Simulation summary

- indium monoxide [I4/mmm]: rVV10 volume 19 Å³ per atom
- SbAsO4 [I41md]: r2SCAN volume 12 Å³ per atom [measured: SbAsO4 (P21/m): volume = 14.65 Å³/atom (diffraction)]
- LaRh2Ge2 [I4/mmm]: PBEsol volume 18 Å³ per atom
- B4 P3 Sb1 [P3m1], -0.5% uniaxial strain parallel to [1-100]: GFN1-xTB (tight binding) volume 13 Å³ per atom